Simulation summary

Compound & Symmetry & Case & Theory & Remark & Highest zone-center phonon [cm-1] & experimental value \\
\hline
TaS2 & No. 166 & applied [11-20]–[1-100] shear of +6.75% & HSE06+D3(BJ) & without LO-TO splitting & 403 & unstrained TaS2 (2H, P63/mmc): highest zone-centre phonon 404 cm⁻¹ (single crystal, 300 K, Raman spectroscopy) \\